Computed values

When HgIn2GeAs4 (I-42m) (temperature: 300, grain: 20) is calculated with Boltzmann equation in PET-MAD, on a structure that the potential relaxed and DFT didn't (remark: without scattering by electrons; metallic, and in good metals electrons carry most of the heat; the lattice part leaves out scattering by electrons, so may be too high), the κ_ph,b (300 K, MLIP + BTE) is 5.69 W m⁻¹ K⁻¹, the lattice thermal conductivity along the c axis at 300 K (BTE, MLIP) is 5.28 W m⁻¹ K⁻¹ and the orientationally averaged lattice thermal conductivity κ_lat with grain-boundary scattering (d = 20 nm, T = 300 K, ML potential, BTE) is 1.42 W m⁻¹ K⁻¹. We ran rev-vdW-DF2 on BaAl2O(BO3)2 (R32) and found that its cell volume per atom is 15.0 Å³ per atom. When tokyoite (Ba2MnV2O8(OH)) is calculated with r²SCAN+U, the compression modulus is 80 GPa. When cesium ozonide (P2_1/c) is calculated with HSE06 hybrid DFT (remark: the magnetic order is undecided), the magnetic moment is 0.00 μ_B/atom. We ran Meep, on r²SCAN+U with the gap of HSE06 on Fe13Ti7O30 (P1) and found that its wire-grid polarizer extinction ratio at 193 nm is 35.9 dB and its optical transmission through the wire-grid polarizer (WGP) at 193 nm is 29 %. When Ni2CuSi4 (R-3m) is calculated with r2SCAN meta-GGA, the ρ_calc is 5.33 g/cm³, the decomposition energy (negative if stable) is 260 meV/atom, the cohesive energy is 4.61 eV/atom and the density of states at the Fermi energy is 0.37 per eV per atom. When KLi2P (Pmmn) is calculated with r2SCAN meta-GGA, the κ_lat along the a axis at 300 K from the phonon Boltzmann equation in r2SCAN is 4.75 W m⁻¹ K⁻¹, the phonon thermal conductivity along b at 300 K from r²SCAN Boltzmann transport calculations is 2.64 W m⁻¹ K⁻¹, the c-axis lattice thermal conductivity at 300 K from the Boltzmann transport equation with r2SCAN is 1.70 W m⁻¹ K⁻¹, the phonon MFP at 50% of cumulative κ_L at 300 K from the Boltzmann transport equation with r2SCAN is 8.2 nm, the κ_L (avg., isotopically pure, 300 K, r2SCAN-BTE) is 3.09 W m⁻¹ K⁻¹ and the proportion of heat-carrying phonon scattering due to four-phonon interactions in an r2SCAN BTE calculation at 300 K is 11.0 %. When TmSbO4 (P-1) is calculated with HSE06 hybrid DFT (remark: 4f levels left out), the calculated minimum vertical gap between the valence and conduction bands is 4.40 eV and the calculated E_g (with SOC) is 4.33 eV. When brannerite-type zinc metavanadate is calculated with r2SCAN meta-GGA, the compression modulus is 61 GPa. In experiments on it, the bulk modulus is 129 GPa (monoclinic ambient phase, 300 K, high-pressure synchrotron powder XRD). We ran r2SCAN meta-GGA on Y2ReO5 (P4/n) and found that its magnetic moment is 0.00 μ_B/atom. We ran r2SCAN meta-GGA on ZrNi5B2 (Immm) and found that its electron–phonon coupling constant times mean square phonon energy (r2SCAN, including any spin–orbit correction) is 235 meV², its Allen-Dynes logarithmic average frequency ω_ln (r2SCAN, any SOC correction included) is 24.6 meV and its clean-limit depairing current density is 0.00 MA/cm². We ran r2SCAN meta-GGA on KSbB2O6 (Cc) and found that its magnetic moment is 0.00 μ_B/atom.